Simulation summary

| Formula | Symmetry | Case | lab value | Theory | Remark | Result |
|---|---|---|---|---|---|---|
| TiAuAl | #194 | - | - | HSE06 | - | theoretical band gap 0.00 eV |
| K13Sr6O6 | #123 | - | - | r2SCAN | - | B_0 8 GPa |
| 3R-silver iron oxide | - | temperature: 300, grain: 50 | - | Boltzmann equation in r2SCAN+U | without scattering by spins | κ_l,avg (300 K, phonon BTE, r2SCAN+U) 20.24 W/mK; r2SCAN+U BTE phonon thermal conductivity κ_ph in the direction of poorest heat conduction at 300 K 17.09 W/mK; κ_lat anisotropy ratio (max/min) at 300 K from BTE calculations using r2SCAN with a Hubbard U correction 1.55; κ_l,avg at T = 300 K and grain size d = 50 nm from r²SCAN+U 10.5 W/mK |
| ditantalum pentoxide | #15 | - | Ta2O5 (Amm2): band gap 4.0 eV (powder, diffuse reflectance); Ta2O5 (orthorhombic): density 8.27 g/cm³ | HSE06 | - | theoretical minimum vertical gap between the valence and conduction bands 4.45 eV; ρ 7.62 g/cm3; ΔE vs. competing phases -124 meV/atom |
| Ti3Nb2C3N2 | #166 | - | - | phonons alone in r2SCAN, at 300 K | - | electron MFP at 300 K from r²SCAN 3.9 nm |
| Pt2TiO6 | Pbcn | - | - | r2SCAN+U, Reuss's bound at 300 K | - | K_R (300 K, r2SCAN+U) 227.2 GPa |
| MgTiMoO6 | P3 | - | - | r2SCANh, of the electrons alone, at long wavelengths | - | birefringence δ 0.449; n 2.139 |
| Zn4Sn3O10 | #12 | - | - | DD-RSH-CAM with spin-orbit coupling | - | offset of the lowest direct gap above the band gap calculated with DD-RSH-CAM 0.00 eV |
| K4Ba3Bi7O21 | #123 | - | - | r2SCAN+rVV10, for the best-conducting or the mean polarisation | - | photon energy for an interband contribution of 1 to the imaginary permittivity (light polarized along the best-conducting direction or polarization-averaged) 1.89 eV; lowest plasmon energy (best-conducting or mean polarization) 1.55 eV |
| ordered La2NiHf0.5Ti0.5O6 | #2 | - | - | r2SCAN+U | without LO-TO splitting | highest optical phonon frequency at Γ 784 cm^-1 |
| NaTa3N5 | #63 | - | - | r2SCAN | - | net spin moment 0.00 μB per atom |
| Y2ScRu2 | #15 | - | - | PBEsol | - | net spin moment 0.00 μB per atom |
| yttrium titanium tantalum oxide | #14 | (031) surface | - | r2SCAN | - | specific surface energy 1.32 J/m² |
| ordered CaGe0.5Si1.5 | #44 | - | - | r2SCAN, for the best-conducting or the mean polarisation | above a zero of ε1 at 2.36 eV that is too damped to count | lowest plasmon energy (best-conducting or mean polarization) 14.90 eV |
| Na4Bi2O | #10 | - | - | vdW-DF3-opt2 | - | net spin moment 0.00 μB per atom |
| DyHfHg2 | #225 | - | - | r2SCAN, with independent particles | - | k_film(193 nm) 1.87; optical constant n of the film at a wavelength of 193 nm 1.55; absorber thickness for OD = 3 at λ = 193 nm 58 nm |